DFT results

alpha-NiS (+1.2% biaxial strain in the (11-20) plane) was studied in r2SCAN (remark: doubtful), where its avg. Fermi velocity vF equals 3.547 10⁵ m/s.
ordered In0.75Ga0.25P0.25As0.75 (Pm) (+1.2% biaxial strain in the (100) plane) was studied in PET-MAD-S 1.6+D3(BJ) (machine-learned potential), where its V/N equals 26 Å³ per atom.
ordered Sn0.5Ge0.25Si0.25 (P3m1) was studied in LAK, where its lowest optical phonon frequency at Γ (imaginary shown as negative) equals 48.90 cm⁻¹.
Within PBE, AlIn2GaN4 (Cm) (+2.25% shear strain between [010] and [100]) is found to have a harmonic mean of the directional hole effective masses of 0.260 m₀, a ΔE vs. the undeformed cell of 1.477 meV atom⁻¹ and a shearing stress of 1.560 GPa.
ordered In0.5Ga0.5As (P3m1) (on the lattice of InGaSb2) was studied in PBEsol, where its B0 equals 17 GPa.
ZrMo3Se3Te5 (Pm) (+2.25% biaxial strain in the (001) plane, other dimensions held) was studied in PBE+D3(BJ), where its average nearest-neighbour interatomic distance equals 2.658 Å, its shortest Mo–X distance (X in the first shell) equals 2.523 Å and its longest Mo bond length in the first coordination shell equals 3.014 Å.
Co3PtGeSi3 (R3) was studied in SevenNet-l3i5 (machine-learned potential), where its Voigt–Reuss–Hill shear modulus equals 45.48 GPa, its Young's modulus (Voigt–Reuss–Hill average) equals 127.1 GPa, its c11 equals 270.8 GPa, its c12 equals 169.5 GPa, its c13 equals 172.9 GPa and its c33 equals 293.1 GPa.
Within rVV10, Ge2VBiS5 (P3m1) (at 3 GPa) is found to have a V/N of 21 Å³ per atom.
Within PBEsol, hcp Co (-1% uniaxial strain along [0001]) is found to have a V/N of 10 Å³ per atom. Measurements on unstrained Co (P63/mmc) find a volume of 11.07 Å³/atom (diffraction).
HPTe3 (R-3) was studied in PBEsol, where its ΔHf equals 0.3 eV/atom.
Within PBEsol, a 2D sheet of Ga2Te2S (on the lattice of In2Te2S) (remark: doubtful) is found to have a DOS within ~0.2 eV of EF of 0.520 states/eV per atom.
Within PBE, VO2Br (P4/mmm) (on the lattice of TaO2Br) is found to have an average nearest-neighbour interatomic distance of 2.123 Å and a V-site bond length averaged over the 4 nearest neighbours of 1.946 Å.
Within PBEsol, ordered CdTe0.5Se0.5 (P-4m2) (-3.6% biaxial strain in the (110) plane) is found to have a V/N of 30 Å³ per atom.
Within LDA, a 2D sheet of FeBr2 (on the lattice of FeCl2) is found to have a magnetization M of 1.3 μB per atom.
A 2D sheet of InSbSTe2 was studied in HSE06@PBE (remark: doubtful), where its EA equals 5.2 eV.
Within r2SCAN, BeLu2P2S (P-6m2) is found to have an electron band mass of 0.57 m₀.